First-principles data

[DFT-HSE06] HfSnO4 [No. 30]: calculated band-gap energy = 4.80 eV
[DD-r2SCANH with spin-orbit coupling] Y3O4Br [No. 63]: calculated band-gap energy = 7.02 eV
[DD-r2SCANH with spin-orbit coupling] ordered Ba0.5Sr0.5CO3 [No. 11]: calculated band-gap energy = 8.67 eV
[DD-r2SCANH with spin-orbit coupling] KYO2 [No. 166]: calculated band-gap energy = 7.11 eV
[r2SCAN+rVV10] Zr2PbP [R-3m]: calculated band-gap energy = 0.00 eV
[DD-r2SCANH with spin-orbit coupling] BaTa2O3(AsO4)2 [R32]: calculated band-gap energy = 6.48 eV
[r2SCAN+rVV10] Sb2Se2S [No. 166]: calculated band-gap energy = 0.12 eV [measured: Sb2Se2S (alloy, Pnma): band gap 1.25 eV (nanostructure, optical absorption)]
[DFT-HSE06] Cs2ZnH4 [No. 62]: calculated band-gap energy = 4.96 eV
[r2SCAN+rVV10] LaCO [No. 12]: calculated band-gap energy = 3.31 eV
[DFT-HSE06] KZnP [No. 194]: calculated band-gap energy = 1.77 eV
[DFT-r2SCAN] B1 LiH: calculated band-gap energy = 3.63 eV
[DD-RSH-CAM with spin-orbit coupling] Rb2P2S6 [Immm]: calculated band-gap energy = 3.83 eV
[DFT-HSE06] Ba3S4I2 [No. 15]: calculated band-gap energy = 3.25 eV
[DFT-r2SCAN] V3PN [Cmcm]: calculated band-gap energy = 0.00 eV [measured: band gap 0 eV (filled Re3B type, a metal, no gap)]
[DFT-HSE06] LiCe3N3Te2 [R3m]: calculated band-gap energy = 1.01 eV
[DFT-r2SCAN] Ni3Sb2Se2 [R-3m]: calculated band-gap energy = 0.00 eV
[r2SCAN+rVV10] Ba3PdO [No. 167]: calculated band-gap energy = 0.00 eV
[DFT-HSE06] double perovskite Sr2AlSbO6: calculated band-gap energy = 4.10 eV
[DFT-HSE06] PbO2 [P-3m1]: calculated band-gap energy = 1.20 eV [measured: PbO2 (β, P42/mnm): optical gap 1.7 eV]
[DFT-r2SCAN] SrPd2As2 [No. 123]: calculated band-gap energy = 0.00 eV [measured: SrPd2As2 (I4/mmm): band gap 0 eV (a metal, no gap)]
[DFT-r2SCAN] NaCaSb3O9 [No. 148]: calculated band-gap energy = 3.62 eV
[DFT-r2SCAN] Rb2Pd2Pt [No. 166]: calculated band-gap energy = 0.00 eV
[r2SCAN+rVV10] LuTeI [No. 59]: calculated band-gap energy = 1.60 eV
[QSGW] Na5IO6 [No. 12]: calculated band-gap energy = 6.83 eV
[DD-r2SCANH] LiSi2N3 [Cmc21]: calculated band-gap energy = 7.63 eV [measured: optical gap 6.4 eV (the energy of exciton creation, at an unstated temperature, by diffuse reflectance)]
[DFT-HSE06] Na2Zn2O3 [No. 14]: calculated band-gap energy = 2.72 eV
[HSE06+D3] AlSiAsSe [P-3m1]: calculated band-gap energy = 0.80 eV
[DFT-r2SCAN] Ba2ZnO2Cl2 [No. 139]: calculated band-gap energy = 2.09 eV
[DFT-HSE06] CsMgCl3 [No. 194]: calculated band-gap energy = 6.80 eV [measured: band gap 8.5 eV]
[HSE06+D3] ZrNF [No. 113]: calculated band-gap energy = 3.11 eV
[DFT-r2SCAN] RbKNb2N4 [Pbca]: calculated band-gap energy = 2.46 eV
[HSE06+D3] PbCl2 [No. 129]: calculated band-gap energy = 4.28 eV [measured: PbCl2 (orthorhombic, Pnma): band gap 4.88 eV (298 K)]